Simulation summary

| formula | space group | case | experiment | theory | remark | result |
|---|---|---|---|---|---|---|
| NbSnS4 | C2/m | +2.4% biaxial strain in the (100) plane | - | PBE+D3(BJ) | - | volume 21.6 A^3/atom |
| NbPb2LuO6 | P4/mmm | - | - | revPBE | doubtful: it includes the strain energy of another functional's geometry | formation energy per atom -2.18 eV atom⁻¹ |
| NiPdPtRu3 | Pmm2 | - | - | PET-OMat-S (machine-learned potential) | without LO-TO splitting | maximum zone-center phonon frequency (no LO-TO splitting) 211 cm⁻¹ |
| AlInO3 | R3c | - | - | LAK | - | calculated lowest direct bandgap 3.155 eV |
| AgHF2 | R-3m | pressurized to 12 GPa | - | GW (G₀W₀@PBE) | - | calculated electronic band gap 3.36 eV |
| CoMnP | Pnma | (100) in-plane biaxial strain of -1.5% | - | GGA-PBEsol | - | average DOS within approximately ±0.4 eV of the Fermi level 0.518 states/eV per atom; spin polarization near EF -10.88 %; maximum local spin moment 2.462 μB; strain energy per atom 6.674 meV/atom; ⟨σ∥⟩ (tension positive) -6.752 GPa |
| ZnGe4S5 | I4/mmm | at 2 GPa | - | GGA-PBEsol | - | unit-cell parameter a 3.716 angstrom; c-axis length 25.97 angstrom; crystallographic density Dx 4.781 g/cm^3; average nearest-neighbor distance ⟨dNN⟩ 2.518 angstrom; minimum first-shell coordination distance d_min of Ge 2.503 angstrom; longest Ge bond length in the first coordination shell 2.764 angstrom |
| AlGaAs2 | Cm | - | - | GGA-PBE | - | hole effective mass mh* harmonically averaged over directions 0.163 m_0 |
| WTaTiSi6 | P2 | under uniaxial strain of -3% in the [001] direction | - | r2SCAN meta-GGA | - | average DOS within approximately ±0.2 eV of the Fermi level 0.306 states/eV per atom; strain energy per atom 15.52 meV/atom; stress along the uniaxial loading direction (positive for tension) -12.11 GPa |
| rutile GeO2 | - | (001) biaxial strain, ε∥ = +2.4%, ε⊥ = 0 | unstrained GeO2 (rutile-type, P42/mnm): highest zone-centre phonon 873 cm⁻¹ (300 K, micro-Raman spectroscopy) | r2SCAN meta-GGA | without LO-TO splitting | maximum zone-center phonon frequency (no LO-TO splitting) 797 cm⁻¹ |
| CuTi | P3m1 | - | CuTi (P4/nmm): formation enthalpy -22.2 kJ/mol (powder, calorimetry) | MACE-MPA-0 (machine-learned potential) | - | formation energy per atom 0.09 eV atom⁻¹ |
| TaVC2 | P4/mmm | - | - | PET-OMat-S (machine-learned potential) | without LO-TO splitting | maximum zone-center phonon frequency (no LO-TO splitting) 674 cm⁻¹ |
| TaBe12 | I4/mmm | - | - | GGA-PBE | - | average DOS within approximately ±0.4 eV of the Fermi level 0.186 states/eV per atom |
| MoReS2Se2 | P-6m2 | - | - | PBE+D3(BJ) | - | unit-cell parameter a 3.155 angstrom; c-axis length 12.53 angstrom; crystallographic density Dx 7.751 g/cm^3; average nearest-neighbor distance ⟨dNN⟩ 2.469 angstrom; minimum first-shell coordination distance d_min of Mo 2.403 angstrom; longest Mo bond length in the first coordination shell 2.403 angstrom |
| AlGa3P4 | Amm2 | (001) in-plane biaxial strain of -1% | - | PBEsol+D3 | - | calculated electronic band gap 1.38 eV |
| Sn2GeTe3 | P-3m1 | (11-20) biaxial strain, ε∥ = +2%, ε⊥ = 0 | - | GGA-PBE | doubtful | strain energy per atom 7.860 meV/atom |